First-principles data

Q: What does WC give for fcc calcium (Fm-3m, #225) (-1.5% uniaxial strain along [111])?
A: The resistivity–mean free path product in the basal plane is 12.32 10⁻¹⁶ Ω m² and the bulk resistivity × MFP, c direction is 13.02 10⁻¹⁶ Ω m².

Q: What does AFQMC give for cubic perovskite strontium metasilicate (at 10 GPa)?
A: The average volume per atom is 9.4 Å3/atom.
Measurements on SrSiO3 (C2/c) at ambient pressure find a volume of 14.92 Å³/atom (293 K, diffraction).

Q: What does PBEsol give for Zr3Pd4Bi2As2 (I-42m)?
A: The Debye temperature Θ_D from the average sound velocity is 245.6 K.

Task: estimate the PET-MAD-S 1.6 (machine-learned potential) result for orthorhombic ordered AlAs0.5Sb0.5 (Pmn2_1, #31).
Answer: bulk modulus 58 GPa

Q: What does LDA give for tetragonal Mn2Bi (P4/nmm, #129) (remark: not the ground state)?
A: The magnetic moment per atom is 2.39 μB per atom.

Task: estimate the PBEsol result for rhombohedral potassium hydride (KH) (R3m, #160).
Answer: static k value 7.6

Task: estimate the HSE06 result for tetragonal BaPdPbSi2 (I4mm, #107) (on the lattice of BaPdGeSi2).
Answer: electronic DOS in a window of about ±0.2 eV centered on the Fermi energy 0.268 states/eV per atom

Task: estimate the PBEsol result for Y4P3Sb (Cmmm).
Answer: a-axis length 8.135 Å, b 11.47 Å, length of lattice vector c 4.039 Å, calculated density 5.024 g/cc and average nearest-neighbor distance ⟨d_NN⟩ 2.823 Å

Q: What does HSE06 give for Fr2LuAgI2Br4 (I4/mmm)?
A: The calculated bandgap is 3.73 eV.

Q: What does PBEsol give for Y2Sc6O (Fm-3m)?
A: The a-axis length is 9.304 Å, the calculated density is 3.823 g/cc and the average nearest-neighbor distance ⟨d_NN⟩ is 2.459 Å.

Task: estimate the GFN1-xTB (tight binding) result for tetragonal Ga2AlP3 (I-4m2, #119) (-0.75% biaxial strain in the (001) plane).
Answer: elastic strain energy 0.826 meV atom⁻¹ and half-trace of the in-plane stress tensor (compression negative) -0.808 GPa

Task: estimate the PET-MAD-S 1.6 (machine-learned potential) result for tetragonal Hf4AgGa (I422, #97).
Answer: lowest q = 0 optical phonon frequency ν_opt (minus sign if imaginary) 78.18 1/cm

Q: What does HSE06 give for orthorhombic AgNi3Al4 (Cmmm, #65)?
A: The Debye temperature Θ_D from the average sound velocity is 460.3 K.

Q: What does r2SCAN give for orthorhombic Sr2CdP2 (Cmc2_1, #36) (remark: without LO-TO splitting)?
A: The highest phonon wavenumber at q = 0 (without LO–TO splitting) is 264 1/cm.

Q: What does r2SCAN give for scheelite-type calcium tungsten oxide (at 3 GPa)?
A: The average volume per atom is 12.6 Å3/atom.
In the lab, CaWO4 (I41/a) at ambient pressure shows a volume of 13.03 Å³/atom (diffraction).

Q: What does PBEsol give for rhombohedral Cs3Sc2AlSb3H3 (R3, #146) (remark: doubtful)?
A: The m_h* (harmonic average over directions) is 1.577 mₑ.